DFT results

Crystal  Symmetry  Case  Theory  Remark  Electron affinity χ [eV]  observed
alpha-gallium oxide(0001) surface  -  4.5 Å thick film  HSE06@PBE  -  3.32  Ga2O3 (β): electron affinity = 4 eV (bulk)
NaLaCd4P4(100) surface  P2/m  21.0 Å thick film  LDA  -  3.80  -
GST124  R3m  sheet, number of layers: 1  HSE06  doubtful  4.81  -
Pb5S4Se(010) surface  Immm  11.9 Å thick film  LDA  -  3.66  -
BeZnSe2  I-42d  (110) surface, 7.8 Å film  HSE06@PBE  -  2.93  -
ScZn2Te3H(11-20) surface  P-6m2  7.8 Å thick film  AM05  -  4.32  -
Sb2Se2Te  -  neutral Se vacancy in a sheet, 35-atom cell  HSE06@PBE  -  4.38  -
InAlSb2(11-20) surface  P3m1  6.8 Å thick film  PBEsol  -  4.48  -
tin dioxide(100) surface  I4/m  10.8 Å thick film  PBE+D3  -  6.94  SnO2 (P42/mnm): electron affinity = 4.8 eV
InGa5S6  -  sheet  HSE06@PBE  doubtful  3.59  -
HfO2  P42/nmc  (100) surface, 9.0 Å film  HSE06@PBE  -  1.49  HfO2 (phase not stated): electron affinity = 2.5 eV
GaAl2As3(100) surface  Imm2  4.1 Å thick film  PBE+D3(BJ)  -  3.67  -
wurtzite boron nitride(11-20) surface  -  3.8 Å thick film  LDA  -  4.43  BN (cubic, F-43m): electron affinity = -0.3 eV
CdGeI6  P312  sheet, 2 layers thick  r2SCAN+D3(BJ)  -  5.96  -
scheelite-type PbWO4  I41/a  (001) surface, 8.9 Å film  WC  -  3.93  -
gallium(II) sulfide  P6_3mc  sheet, 2 layers thick  MS2  -  3.77  -
NaLi2H3(10-10) surface  P-3m1  10.5 Å thick film  PBEsol  -  1.33  -
α-germanium selenide  -  sheet, 3 layers thick  HSE06@PBE  -  3.43  GeSe (Pnma): electron affinity = 4.27 eV (ionisation energy less the band gap)
InGaPAs(11-20) surface  P3m1  6.1 Å thick film  PBEsol  -  4.55  -
CaZn2Sb2(10-11) surface  P-3m1  10.4 Å thick film  PBE  -  3.61  -
wurtzite AlN  P63mc  (10-10) surface, 13.5 Å film  r2SCAN  -  2.68  AlN (wurtzite, P63mc): electron affinity = 1.9 eV (298 K)
Na4SSe(101) surface  P4/mmm  15.3 Å thick film  HSE06@PBE  -  1.56  -
Si3As2P  -  sheet  HSE06  -  3.55  -
SnPtS2Se2  P2/m  sheet, 3 layers thick  rev-vdW-DF2  -  5.01  -
In3AlGa2S3Se3  -  sheet  LDA  doubtful  3.94  -
InGa2P3(010) surface  Imm2  5.9 Å thick film  HSE06@PBE  -  4.95  -
Bi2Sb2Se3S3  Cm  sheet, 2 layers thick  PBE0@PBE  doubtful  4.91  -
wurtzite zinc selenide(11-20) surface  P6_3mc  6.0 Å thick film  PBEsol  -  3.61  ZnSe (F-43m): electron affinity = 4.09 eV (approximate value)
HfSSe  P2/m  sheet, 2 layers thick  HSE06@PBE  -  4.89  -
CaLaAlO4  I4mm  (100) surface, 9.3 Å film  vdW-DF-C09  -  1.60  -
LaSO  Cmce  (110) surface, 10.7 Å film  HSE06@PBE  -  1.24  -
hexagonal-diamond germanium(11-20) surface  P6_3/mmc  H-terminated 6.0 Å slab  PBEsol  -  3.06  -